formula & space group & system & functional & remark & theoretical VBM–CBM gap [eV] & observed \\
\hline
GaB3N4 & Imm2 & - & HSE06@PBE & - & 2.95 & - \\
Hf₂NbVO₈F₂ & Cm & - & GGA-PBEsol & - & 3.15 & - \\
IrPd₂AgO₆ & R3 & - & r2SCAN+rVV10 & - & 0.00 & - \\
NbCu3Al & Cmcm & -0.75% uniaxial strain along [001] & HSE12 & - & 0.00 & - \\
CuPt-ordered InAs₀.₅Sb₀.₅ & - & - & HSE & - & 0.00 & InAs0.5Sb0.5 (alloy, zinc blende, F-43m): band gap = 0.11 eV (film, 5 K, magneto-infrared transmission) \\
Cl & Pbca & at 2 GPa & HSE12s & - & 3.92 & - \\
Sc₅SiSeS₃ & Cm & - & HSE & - & 0.00 & - \\
CoAgPtNiAl₄ & Pmmm & - & HSE12s & doubtful: it relaxed to a cell whose proportions differ from the given one's by over 8% & 0.00 & - \\
Hf₅Bi₄ & I4/m & biaxially strained by +1.6% in the (001) plane & MS0 & - & 0.00 & - \\
Bi₃As₅Te₆ & Pm & biaxially strained by -2% in the (001) plane & GGA-PBEsol & - & 0.00 & - \\
Sc₃Ru₂Ga & P4/mmm & +2% equibiaxial strain in (001), other strain components zero & HSE & - & 0.00 & - \\
ordered Sc₂Te₀.₅Se₂.₅ & C2 & - & HSE & - & 1.75 & - \\
TiCo₂Sn & P4/mmm & - & PBEsol+DMFT & - & 0.00 & - \\
Al₃BNP₃ & Cm & biaxially strained by -1% in the (010) plane & r²SCAN & - & 0.69 & - \\
MnGeI4 & C2/m & - & LDA+U & - & 2.09 & - \\
indium niobate (InNbO₄) & P2/c & - & r²SCAN & - & 3.75 & - \\